Task: estimate the DFT (r2SCAN) result for KAu$_{2}$P (I$\bar{4}$2d) (+1.5% biaxial strain parallel to (001)).
Answer: (001) out-of-plane strain -1.076 %

Q: What does PBEsol+DMFT give for NbS2H (R3m)?
A: The largest lasting magnetic moment of any d shell in the paramagnetic regime is 0.064 Bohr magnetons and the highest instantaneous on-site magnetic moment of the d electrons is 1.643 Bohr magnetons.

Q: What does r2SCAN+rVV10 give for SnC (tin carbide) (Imm2) (remark: doubtful: it relaxed to a cell whose proportions differ from the given one's by over 8%)?
A: The calculated energy gap is 0.00 eV.

Q: What does hybrid DFT (HSE06) give for La2Si2O7 (C2/m) (on the lattice of Gd2Si2O7)?
A: The calculated energy gap is 6.53 eV.

Q: What does MACE-MPA-0+D3(BJ) (machine-learned potential) give for ScPb2TaO6 (P21/c)?
A: The E$_{form}$ is -2.58 eV/atom.

Task: estimate the PBE0 result for foordite (tin niobate) (+3% biaxial strain parallel to (001)).
Answer: calculated energy gap 3.33 eV
Experimentally, unstrained SnNb2O6 (C2/c) has an optical gap of 2.33 eV (roughly, with about 2.45 eV in most powders from a flux, at an unstated temperature, by diffuse reflectance).

Q: What does DFT (r2SCAN) give for Sc$_{5}$P$_{4}$S (I4/mmm) (at 9 GPa)?
A: The calculated energy gap is 0.00 eV.

Task: estimate the PET-OMat-S (machine-learned potential) result for USbTe (I4/mmm).
Answer: Voigt–Reuss–Hill shear modulus 29.28 GPa, aggregate Young's modulus Y (VRH) 75.47 GPa, stiffness matrix element C11 90.55 GPa, stiffness matrix element C12 65.21 GPa, stiffness matrix element C13 36.27 GPa and stiffness matrix element C33 85.65 GPa

Task: estimate the MVS result for RuCoCuAl (P4mm) (+4.5% shear strain between [001] and [110]).
Answer: density of states within about 0.2 eV of the Fermi energy 0.852 states/eV per atom, mean magnitude of the group velocity on the Fermi surface 3.126 10⁵ m/s, spin polarization near the Fermi level -69.78 % and largest single-site spin moment (m$_{max}$) 1.462 Bohr magnetons

Q: What does r2SCAN+D3(BJ) give for C$_{10}$H$_{18}$Br$_{2}$N$_{4}$S$_{2}$Sn (P$\bar{1}$) (at 1 GPa)?
A: The cell volume per atom is 10.4 Å³/atom.
Experiment gives C10H18Br2N4S2Sn (P-1) at ambient pressure a volume of 11.75 Å³/atom (293 K, diffraction).

Q: What does DFT (PBEsol) give for Ti$_{6}$CoBi (Pm$\bar{3}$) (at 6 GPa)?
A: The cell volume per atom is 15.4 Å³/atom.

Q: What does LAK give for BaHfAs2O8 (C2/m)?
A: The calculated energy gap is 4.84 eV.

Q: What does OFR2 give for Co$_{2}$Ga$_{3}$ (P$\bar{3}$m1)?
A: The calculated energy gap is 0.00 eV.

Q: What does DFT (PBEsol) give for Ca$_{4}$Zr$_{3}$O$_{10}$ (I4/mmm)?
A: The optical constant k at λ = 193 nm is 1.533.

Task: estimate the EAM (force field) result for Mo$_{2}$Ag$_{2}$NiAl$_{3}$ (P4mm).
Answer: lowest Γ-point phonon frequency excluding acoustic modes (imaginary reported as negative) 93.16 1/cm

Q: What does DFT (PBEsol) give for In$_{2}$MoO$_{6}$ (I$\bar{4}$2m)?
A: The E$_{form}$ is -1.76 eV/atom.

Q: What does hybrid DFT (HSE06) give for Rb$_{4}$NaInLi$_{2}$Te$_{4}$ (I$\bar{4}$2m)?
A: The cell volume per atom is 37.0 Å³/atom.

Task: estimate the DFT (r2SCAN) result for monoclinic K2AcBiS4 (P2/m) (cell parameters taken from K2AcBiSe4).
Answer: effective mass of electrons 0.39 m_0

Task: estimate the DFT (r2SCAN) result for Ta$_{3}$Ni (Pm$\bar{3}$n).
Answer: incompressibility 217 GPa

Task: estimate the PET-MAD-S 1.6+D3(BJ) (machine-learned potential) result for Cd$_{3}$Hg$_{2}$Zn$_{3}$S$_{8}$ (P3m1).
Answer: Voigt–Reuss–Hill shear modulus 18.33 GPa, aggregate Young's modulus Y (VRH) 50.24 GPa, stiffness matrix element C11 85.77 GPa, stiffness matrix element C12 52.31 GPa, stiffness matrix element C13 48.25 GPa and stiffness matrix element C33 118.8 GPa

Q: What does TM give for LiNbO3-type zinc metagermanate?
A: The effective mass of electrons is 0.23 m_0.

Q: What does PBEsol+DMFT give for HfTiZr$_{2}$O$_{2}$ (P1)?
A: The largest lasting magnetic moment of any d shell in the paramagnetic regime is 0.079 Bohr magnetons, the highest instantaneous on-site magnetic moment of the d electrons is 1.513 Bohr magnetons and the quasiparticle mass renormalisation is 1.073.

Q: What does PET-MAD-S 1.6 (machine-learned potential) give for ZnAl$_{2}$HfN$_{4}$ (I$\bar{4}$2m)?
A: The lowest Γ-point phonon frequency excluding acoustic modes (imaginary reported as negative) is 177.7 1/cm.

Q: What does DFT (PBEsol) give for Ba$_{2}$CoPtN (P4/mmm)?
A: The net spin moment is 0.00 μB/atom.

Task: estimate the HSE06+D3(BJ) result for C$_{7}$H$_{3}$F$_{2}$N (P2$_{1}$/m) (at 4 GPa) (remark: doubtful).
Answer: direction-averaged hole mass m$_{h}$ (harmonic mean) 2.121 m_0

Task: estimate the DFT (PBEsol) result for dolomite CaMgC$_{2}$O$_{6}$ (R$\bar{3}$).
Answer: static dielectric constant ε$_{0}$ 7.9
Experimentally, CaMgC2O6 (R-3) has a static permittivity of 6.8 (dolomite, mean value for natural mineral).

Task: estimate the PET-OMat-S (machine-learned potential) result for Ag$_{4}$AuIn$_{3}$ (P2/m) (remark: without LO-TO splitting).
Answer: highest-frequency Γ mode without LO–TO splitting 130 1/cm

Task: estimate the OFR2 result for TaCo$_{2}$Al (Fm$\bar{3}$m) (+1% biaxial strain parallel to (110)).
Answer: density of states within about 0.2 eV of the Fermi energy 0.230 states/eV per atom, mean magnitude of the group velocity on the Fermi surface 4.354 10⁵ m/s, spin polarization near the Fermi level 99.96 %, largest single-site spin moment (m$_{max}$) 1.055 Bohr magnetons, ΔE vs. the undeformed cell 2.936 meV atom⁻¹ and mean in-plane stress (negative in compression) 4.160 GPa
Experiment gives unstrained TaCo2Al (Fm-3m) an ordered moment of 0.75 μB (for Co).

Task: estimate the PET-OMat-S (machine-learned potential) result for Nb$_{4}$Ge$_{3}$ (I4/mmm).
Answer: lowest Γ-point phonon frequency excluding acoustic modes (imaginary reported as negative) 82.49 1/cm

Q: What does HSE06+BSE give for SrMgYTaO$_{6}$ (F$\bar{4}$3m)?
A: The n at 589 nm including e–h interaction is 2.261.

Task: estimate the r2SCAN+SOC result for RuMn$_{2}$Al$_{3}$ (P4/mmm).
Answer: net spin moment 0.95 μB/atom

Task: estimate the MGGAC result for Mg$_{2}$HfZrN$_{4}$ (P2/m) (+1% biaxial strain parallel to (001)).
Answer: calculated energy gap 1.73 eV